lead tin sulfide PbSnS2 (space group No. 38) by DFT-r2SCAN (remark: doubtful) → theoretical smallest direct gap 1.499 eV
lead tetrafluoride (space group No. 139) by HSE06@PBE → theoretical smallest direct gap 4.316 eV
Sb2STe2 (space group No. 160), nanosheet, 2 layers by DFT (LDA) → theoretical smallest direct gap 0.350 eV
moganite (silica), (001) face, 3.4 Å film by DFT-r2SCAN → theoretical smallest direct gap 5.701 eV; vs observed: bulk SiO2 (P42/mnm): optical gap = 8.75 eV (single crystal, 290 K, optical absorption threshold)